First-principles data

| formula | space group | system | measured | method | remark | result |
|---|---|---|---|---|---|---|
| monoclinic ordered CdI0.5Cl1.5 | Cm | - | - | r2SCAN | - | m_e* 0.36 mₑ |
| rhombohedral LiPtF6 | R-3 | - | - | optB88-vdW | - | density of states within about 0.2 eV of the Fermi energy 1.024 states/eV per atom |
| chalcopyrite CuAlTe2 | - | +3% biaxial strain in the (100) plane, other dimensions held | - | HSE06 | - | minimum optical phonon frequency ω_min at the Γ point (imaginary modes negative) 60.84 cm-1 |
| Si5C | Imm2 | at 4.5 GPa | - | GFN1-xTB (tight binding) | - | volume per atom 17.1 A^3/atom |
| tetragonal Ba3ZnN2O | P4/mmm | - | - | HSE06 | - | ΔH_f -1.06 eV/atom |
| orthorhombic LaPd4Zn | Cmmm | -3% biaxial strain in the (100) plane | - | HISS | - | density of states within about 0.2 eV of the Fermi energy 0.241 states/eV per atom; strain energy per atom 21.76 meV/atom; mean in-plane normal stress in the tension-positive convention -6.546 GPa |
| TiV3Ru4 | P4/mmm | - | - | AM05 | doubtful: it includes the strain energy of another functional's geometry | ΔH_f -0.32 eV/atom |
| Y2Rh3Si | R-3m | - | - | PBEsol | - | bulk resistivity at room temperature 24.3 μΩ-cm |
| tetragonal Y4AgAl3 | I4/mmm | - | - | LDA (VWN) | - | density of states within about 0.2 eV of the Fermi energy 0.636 states/eV per atom |
| Ra3SrO4 | Cmmm | - | - | PBEsol | - | minimum optical phonon frequency ω_min at the Γ point (imaginary modes negative) -98.89 cm-1; average high-frequency dielectric constant 4.318; orientationally averaged refractive index in the long-wavelength limit 2.078 |
| rhombohedral BaSr2Ga4O9 | R32 | - | - | HSE06 | - | calculated energy gap 3.97 eV |
| hexagonal LaScO3 | P-6m2 | on the lattice of LaYO3 | unstrained LaScO3 (Pnma): band gap = 6.0 eV (onset of optical conductivity) | PBE0 | - | calculated lowest direct band-gap energy E_dir 4.004 eV |
| Zn2STe | P3m1 | +1% uniaxial strain along [11-20] | - | MACE-MPA-0 (machine-learned potential) | - | strain energy per atom 0.396 meV/atom; axial stress under uniaxial loading (tensile positive) 0.507 GPa |
| tetragonal ordered Mg0.25Zn0.25Cd0.25Hg0.25Se | I-4 | - | - | HSE06 | - | calculated energy gap 1.66 eV |
| NbP2 | C2/m | +1% biaxial strain in the (001) plane | - | r2SCAN | - | minimum optical phonon frequency ω_min at the Γ point (imaginary modes negative) 169.0 cm-1 |
| tetragonal In4NPSbAs | I-4 | - | - | PET-OMat-S (machine-learned potential) | - | C44 39.57 GPa; max. Γ phonon freq. (computed cell) 447.7 cm-1; mixing energy relative to In4NPAs2 and In4NPSb2 in the I-4 structure -0.664 meV/atom; isotropic Poisson ratio (VRH) 0.289; Vickers hardness (empirical model) 4.269 GPa; longitudinal sound speed in the polycrystalline material 4.132 km/s |
| monoclinic CaBi2S2O2 | Cm | - | - | LDA | - | ΔH_f -1.27 eV/atom |
| orthorhombic MnSe | Cmc2_1 | - | MnSe (P63mc): volume = 24.70 Å³/atom (diffraction) | r2SCAN | - | volume per atom 25.0 A^3/atom |
| orthorhombic NbWRhCu | Pmm2 | - | - | HSE06 | - | calculated energy gap 0.00 eV |
| trigonal YIn2GaN4 | P3m1 | - | - | PET-MAD-S 1.6 (machine-learned potential) | - | polycrystalline shear modulus in the Voigt-Reuss-Hill approximation 46.20 GPa; aggregate Young's modulus Y (VRH) 124.5 GPa; C11 210.5 GPa; C12 96.67 GPa; C13 94.94 GPa; C33 225.4 GPa |
| tetragonal TiAu2Cu | P4mm | - | - | MS2 | - | net spin moment 0.21 Bohr magnetons per atom |
| orthorhombic SrCa2Ga4 | Immm | +3.6% biaxial strain in the (001) plane | - | HSE06 | - | minimum optical phonon frequency ω_min at the Γ point (imaginary modes negative) 60.20 cm-1 |
| monoclinic ZrTa3Si3GeTe4 | Cm | - | - | r2SCAN+D3(BJ) | - | crystal density 8.403 g/cm^3; average distance from each atom to its closest neighbor 2.680 Å; a-axis length 7.141 Å; lattice constant b 7.138 Å; length of lattice vector c 10.70 Å; cell angle beta (conventional cell) 109.5 ° |
| tetragonal Cu2GaBS4 | I-4 | +3% uniaxial strain along [100] | - | HSE06 | - | calculated lowest direct band-gap energy E_dir 3.003 eV; strain energy per atom 3.988 meV/atom; axial stress under uniaxial loading (tensile positive) 2.617 GPa |